LDA gives hexagonal TaWS4 (space group P-6m2) (+1% biaxial strain in the (0001) plane) a density of states within about 0.2 eV of the Fermi level of 0.395 states/eV per atom. r²SCAN gives orthorhombic TiW (space group Cmmm) (+3% biaxial strain in the (010) plane) a density of states within about 0.2 eV of the Fermi level of 1.412 states/eV per atom, a mean Fermi velocity of 3.892 10⁵ m/s, an energy relative to the unstrained cell of 23.75 meV/atom and a mean in-plane stress, positive in tension of 7.537 GPa. PBE+SOC predicts that NaCl-type yttrium antimonide (on the lattice of YBi) has a density of states within about 0.2 eV of the Fermi level of 0.142 states/eV per atom. LDA (VWN) gives cubic HfW (space group Pm-3m) (+2.4% biaxial strain in the (110) plane) a density of states within about 0.2 eV of the Fermi level of 1.595 states/eV per atom and a mean Fermi velocity of 4.909 10⁵ m/s. PBE predicts that rhombohedral PbGe2Si7 (space group R3m) has a density of states within about 0.2 eV of the Fermi level of 0.098 states/eV per atom. r2SCAN+D3(BJ) gives tetragonal AuGaO2 (space group P4mm) (remark: doubtful) a density of states within about 0.2 eV of the Fermi level of 0.268 states/eV per atom. PBE gives rhombohedral HfTi2Cr2N5 (space group R3m) a density of states within about 0.2 eV of the Fermi level of 0.359 states/eV per atom, a spin polarisation near the Fermi level of -19.57 % and a largest spin moment on one atom of 2.295 μB. PBE gives tetragonal IrAl2 (space group P4/mmm) (+2% biaxial strain in the (001) plane) a density of states within about 0.2 eV of the Fermi level of 0.346 states/eV per atom, a mean Fermi velocity of 7.936 10⁵ m/s, an energy relative to the unstrained cell of 11.49 meV/atom and a mean in-plane stress, positive in tension of 5.300 GPa. r²SCAN predicts that monoclinic ordered Mg0.5Cd0.5SnO2 (space group Pm) (on the lattice of MgCdZn2O4) has a density of states within about 0.2 eV of the Fermi level of 0.175 states/eV per atom. WC predicts that NiCu5 (space group C2/m) (-1% biaxial strain in the (001) plane) has a density of states within about 0.2 eV of the Fermi level of 0.417 states/eV per atom. PBE+D3(BJ) predicts that hexagonal TiSSe (space group P63mc) (remark: doubtful) has a density of states within about 0.2 eV of the Fermi level of 0.239 states/eV per atom. PBE gives rhombohedral PbZnTe2 (space group R-3m) a density of states within about 0.2 eV of the Fermi level of 0.173 states/eV per atom and a mean Fermi velocity of 5.547 10⁵ m/s. PBEsol gives orthorhombic HfTa2VSi4 (space group Pmm2) a density of states within about 0.2 eV of the Fermi level of 0.452 states/eV per atom. PBE predicts that B2 PdBe has a density of states within about 0.2 eV of the Fermi level of 0.422 states/eV per atom and a mean Fermi velocity of 5.981 10⁵ m/s. PBE gives hexagonal ordered PdIrGe0.5Si0.5 (space group P-6m2) a density of states within about 0.2 eV of the Fermi level of 0.532 states/eV per atom. optB88-vdW gives tetragonal TiPtSiP (space group P4/nmm) (on the lattice of ZrPtSiP) a density of states within about 0.2 eV of the Fermi level of 0.521 states/eV per atom. r²SCAN predicts that cubic iron (space group Fm-3m) (remark: doubtful) has a density of states within about 0.2 eV of the Fermi level of 1.596 states/eV per atom, a mean Fermi velocity of 3.790 10⁵ m/s, a shear modulus (Hill average) of 184.2 GPa, a Young's modulus (Hill average) of 462.5 GPa, an elastic constant C11 of 454.1 GPa and an elastic constant C12 of 245.5 GPa. When Fe (Im-3m) is measured, the shear modulus is 78 GPa (polycrystal, 300 K) and the Young's modulus is 210 GPa (welded). LDA predicts that trigonal NiZnInP (space group P3m1) has a density of states within about 0.2 eV of the Fermi level of 0.410 states/eV per atom and a mean Fermi velocity of 6.959 10⁵ m/s. r²SCAN gives omega-titanium (at 3 GPa) a density of states within about 0.2 eV of the Fermi level of 0.794 states/eV per atom. GFN1-xTB (tight binding) predicts that SnSi3C2Ge2 (space group Pm) (+1.6% biaxial strain in the (010) plane, other dimensions held) has a density of states within about 0.2 eV of the Fermi level of 0.042 states/eV per atom, an energy relative to the unstrained cell of 7.142 meV/atom and a mean in-plane stress, positive in tension of 4.044 GPa. PBEsol gives an atomically thin sheet of SnWS4 a density of states within about 0.2 eV of the Fermi level of 0.285 states/eV per atom. PBEsol gives trigonal TiVC (space group P3m1) a density of states within about 0.2 eV of the Fermi level of 1.101 states/eV per atom and a mean Fermi velocity of 2.174 10⁵ m/s. LDA gives trigonal niobium disulphide (space group P-3m1) a density of states within about 0.2 eV of the Fermi level of 0.548 states/eV per atom and a mean Fermi velocity of 4.812 10⁵ m/s. PBE predicts that orthorhombic RhCuAl4 (space group Cmmm) (at 15 GPa) has a density of states within about 0.2 eV of the Fermi level of 0.382 states/eV per atom. LDA gives GaAs (space group Fm-3m) (on the lattice of InAs) a density of states within about 0.2 eV of the Fermi level of 0.668 states/eV per atom and a mean Fermi velocity of 8.739 10⁵ m/s. PBEsol predicts that trigonal PtAuSn2 (space group P-3m1) has a density of states within about 0.2 eV of the Fermi level of 0.438 states/eV per atom and a mean Fermi velocity of 7.779 10⁵ m/s. LDA predicts that cubic iron(II) selenide (space group Fm-3m) (remark: not the ground state) has a density of states within about 0.2 eV of the Fermi level of 1.858 states/eV per atom, a mean Fermi velocity of 2.529 10⁵ m/s, a spin polarisation near the Fermi level of -73.26 % and a largest spin moment on one atom of 2.662 μB. PBE predicts that cubic LiIrAl2 (space group Fm-3m) has a density of states within about 0.2 eV of the Fermi level of 0.390 states/eV per atom and a mean Fermi velocity of 7.774 10⁵ m/s. vdW-DF predicts that MoPt2-type VPt2 (space group Immm) has a density of states within about 0.2 eV of the Fermi level of 0.684 states/eV per atom and a mean Fermi velocity of 4.688 10⁵ m/s. PBE predicts that cubic NbTi (space group Pm-3m) has a density of states within about 0.2 eV of the Fermi level of 2.077 states/eV per atom and a mean Fermi velocity of 3.706 10⁵ m/s. PBEsol predicts that rhombohedral Ni3Fe (space group R-3m) has a density of states within about 0.2 eV of the Fermi level of 1.205 states/eV per atom, a mean Fermi velocity of 2.710 10⁵ m/s, a spin polarisation near the Fermi level of -65.42 % and a largest spin moment on one atom of 2.444 μB. When Ni3Fe (phase not stated) is measured, the ordered moment is 2.97 μB (for Fe, ordered alloy, order about 0.9 assumed, neutron diffraction). LAK gives ScYAl2As4 (space group I4/mmm) a density of states within about 0.2 eV of the Fermi level of 0.208 states/eV per atom.